Simulation summary

At the PBEsol level, Nb1 O6 Sr2 Ti1 (P4/mmm) (uniaxial [001] strain of +1.6%) shows a cell volume per atom of 12.5 A^3/atom.

At the AM05 level, C1 N1 Ta1 Ti1 (R3m) shows a cell volume per atom of 10.2 A^3/atom.

At the Stillinger-Weber (force field) level, Cd3Zn2S3Se2 (Cm) (+2.25% uniaxial strain along [001]) shows a cell volume per atom of 24.1 A^3/atom.

At the PBE level, N6 Ti3 V1 W2 (Amm2) shows a cell volume per atom of 9.6 A^3/atom.

According to r²SCAN, ordered W0.5Mo0.5O3 (P4/mmm) (8 GPa) has a cell volume per atom of 13.3 A^3/atom.

At the rigid-ion Morse (force field) level, ZrO2 (P42/nmc) (remark: doubtful: this method may have relaxed the cell to another structure than the given one) shows a cell volume per atom of 11.0 A^3/atom. In the lab, it shows a volume of 11.16 Å³/atom (diffraction).

At the PBE level, ordered Sc0.5Ga0.5N (P-4m2) shows a cell volume per atom of 13.2 A^3/atom.

According to PET-MAD-S 1.6 (machine-learned potential), GaAlN2 (P3m1) (-1.5% uniaxial strain along [11-20]) has a cell volume per atom of 10.8 A^3/atom.

According to GFN1-xTB (tight binding), rocksalt lead(II) telluride (uniaxial [001] strain of +1.2%) has a cell volume per atom of 30.6 A^3/atom. When unstrained PbTe (Fm-3m) is measured, the volume is 33.73 Å³/atom (diffraction).

At the SevenNet-l3i5 (machine-learned potential) level, Ti (P6/mmm) shows a cell volume per atom of 17.0 A^3/atom. As measured, Ti (P63/mmc) has a volume of 17.64 Å³/atom (diffraction).

At the TPSS level, ordered SnTe0.5S0.5 (P4/mmm) shows a cell volume per atom of 28.9 A^3/atom.

At the MEAM (force field) level, Fe3 Mn1 (C2/m) ((001)-plane biaxial strain: +2%) shows a cell volume per atom of 12.1 A^3/atom.

According to MACE-MPA-0 (machine-learned potential), O7 Ta1 Y3 (Cmme) has a cell volume per atom of 13.3 A^3/atom. When O7 Ta1 Y3 (C2221) is measured, the volume is 13.17 Å³/atom (diffraction).

At the PET-OMat-S (machine-learned potential) level, ordered Sn0.4Si0.6C (P3m1) shows a cell volume per atom of 12.8 A^3/atom.

At the PET-MAD-S 1.6+D3(BJ) (machine-learned potential) level, Br1 Cs2 F1 (R-3m) shows a cell volume per atom of 35.3 A^3/atom.

At the PBEsol level, Ru6 Si4 Sr1 Zr1 (P6/mmm) (2 GPa) shows a cell volume per atom of 15.5 A^3/atom.

At the PET-OMat-S (machine-learned potential) level, ordered In0.2Al0.8P0.6As0.4 (R3m) ((0001)-plane biaxial strain: +2.4%) shows a cell volume per atom of 23.8 A^3/atom.

According to PBEsol, Ag2I3 (R-3c) (at 4.5 GPa) has a cell volume per atom of 27.3 A^3/atom.

According to r²SCAN, CaBaHfZrO6 (Pm) (+2% uniaxial strain along [100]) has a cell volume per atom of 14.3 A^3/atom.

At the LDA level, ordered Sn0.5Ge0.25Si0.25 (R3m) shows a cell volume per atom of 27.0 A^3/atom.

At the r²SCAN level, Pb3S2Se (P-3m1) (+1.5% uniaxial strain along [0001]) shows a cell volume per atom of 27.7 A^3/atom.

At the rev-vdW-DF2 level, H12 N6 O4 Pd1 (C2/m) ((001)-plane biaxial strain: +3.6%) shows a cell volume per atom of 9.2 A^3/atom.

At the r2SCAN+SOC level, Hf1 N3 Nb1 Zr1 (P3m1) shows a cell volume per atom of 11.4 A^3/atom.

At the r²SCAN level, CuPt-ordered Ga0.5Al0.5As shows a cell volume per atom of 22.8 A^3/atom.

According to PET-OMAD-S (machine-learned potential), SnGe7 (P-43m) has a cell volume per atom of 24.2 A^3/atom.

According to PBEsol, cerium(III) vanadium(III) oxide (CeVO3) (Pm-3m) has a cell volume per atom of 11.1 A^3/atom. In experiments on it, the volume is 11.86 Å³/atom (diffraction).

At the PET-OMAD-S+D3(BJ) (machine-learned potential) level, Pb2AlTaO6 (P4/mmm) (+0.5% biaxial strain in the (001) plane) shows a cell volume per atom of 12.0 A^3/atom.

At the LDA level, Ag1 Mo1 (P4/mmm) ((001)-plane biaxial strain: +2.4%) shows a cell volume per atom of 15.7 A^3/atom.

According to GFN1-xTB (tight binding), GeSi5C6 (P3m1) (at 4 GPa) has a cell volume per atom of 11.2 A^3/atom.

According to PBE, Er11 Fe4 P6 (C2/m) has a cell volume per atom of 20.2 A^3/atom.

At the PET-MAD-S 1.6 (machine-learned potential) level, ordered Mg0.4Zn0.6S0.6Se0.4 (R3m) shows a cell volume per atom of 22.1 A^3/atom.

At the PET-OMAD-S (machine-learned potential) level, Ag2 Cu3 In1 Sn2 (Pm) ((100)-plane biaxial strain: +1%) shows a cell volume per atom of 17.6 A^3/atom.